Computed values

trigonal SrMg₂P₂ (space group P3̄m1) was studied in HSE06, where its cell volume per atom equals 23.1 Å³ per atom.
Within r²SCAN, cubic calcium metagermanate perovskite is found to have a cell volume per atom of 10.4 Å³ per atom. In experiments on CaGeO3 (Pnma), the volume is 10.32 Å³/atom (diffraction).
ZnCN2 (space group R-3m) was studied in r2SCAN+rVV10, where its cell volume per atom equals 10.5 Å³ per atom. Measurements on ZnCN2 (I-42d) find a volume of 13.16 Å³/atom (293 K, diffraction).
Within r²SCAN, the tetragonal ordered Mg₀.₅Zn₀.₅O (102) surface (space group I4̄2d) is found to have a specific surface energy of 1.35 J/m2.
Within r2SCAN+rVV10, tetragonal Hg₃BeTe₄ (space group I4̄2m) is found to have a formation energy per atom of -0.22 eV/atom.
triclinic Li₃FeV₄O₁₂ (space group P1) was studied in r2SCAN+U, where its formation energy per atom equals -2.32 eV/atom.
Within r2SCAN with the coupling to phonons, tetragonal Ti₄GaAl₅ (space group P4/m) (spin-orbit: if heavy) is found to have a r2SCAN electronic specific heat coefficient γ, including any spin-orbit correction of 17.26 mJ/(mol K²).
BaSr2Y2Cu2PtO10 (space group Cm) was studied in HSE06, on the structure from r2SCAN+U, of the electrons alone, at long wavelengths, where its optical birefringence equals 0.155 and its index of refraction (n) equals 2.047.
Within r²SCAN, trigonal Hg₂Tl₇ (space group P3̄m1) is found to have a formation energy per atom of -0.01 eV/atom.
orthorhombic LuNiGa₂ (space group Cmcm) was studied in r²SCAN, where its shear modulus equals 65 GPa and its Young's modulus equals 164 GPa.
monoclinic Ba₂CoO₄ (space group P2₁/c) was studied in r2SCAN+U, where its mass density equals 5.56 g/cc and its energy above the convex hull of competing phases equals -19 meV per atom.
spinel ZnGa2O4 (space group Fd-3m) (temperature: 300, grain: 10) was studied in HSE06, where its lattice thermal conductivity along the c axis at room temperature (BTE, HSE06) equals 23.42 W/(m K). When it is measured, the thermal conductivity is 22.9 W/(m K) (single crystal, 295 K, 2-omega method).
BiMnVO5 (space group P-1) (temperature: 300, mass of: Bi, mass: 55.0) was studied in Boltzmann equation in r2SCAN+U, with Bi's mass set to 55 (remark: without scattering by spins), where its directionally averaged κL at room temperature from the r2SCAN+U phonon BTE with one element's mass altered equals 3.86 W/(m K), its phonon thermal conductivity κph in the best heat-conducting direction at room temperature with the mass of one atomic species altered (Boltzmann transport, r2SCAN with a Hubbard U correction) equals 4.60 W/(m K), its minimum over directions of the lattice thermal conductivity κl at room temperature from r2SCAN+U Boltzmann transport with mass substitution on one element equals 2.76 W/(m K), its ratio of highest to lowest directional lattice thermal conductivity at room temperature from the Boltzmann transport equation with r2SCAN+U and a modified atomic mass for one element equals 1.67, its directionally averaged lattice thermal conductivity of the isotopically pure crystal at room temperature from the Boltzmann transport equation using r²SCAN+U, with an altered atomic mass for one element equals 3.86 W/(m K) and its a-axis phonon thermal conductivity κph at room temperature (Boltzmann transport, r2SCAN with Hubbard U, one element's mass artificially changed) equals 4.14 W/(m K).
the rhombohedral SrHf(BO₃)₂ (101̄4) surface (space group R3̄) was studied in r²SCAN, where its specific surface energy equals 0.89 J/m2.
Within HSE06, K2TeS3 (space group P21/c) is found to have a computed direct gap Eg^dir of 3.36 eV.
Within HSE06, orthorhombic Li₂Si₂O₅ (lithium disilicate) (space group Ccc2) is found to have a cell volume per atom of 11.3 Å³ per atom. Experimentally, it has a volume of 11.23 Å³/atom (293 K, diffraction).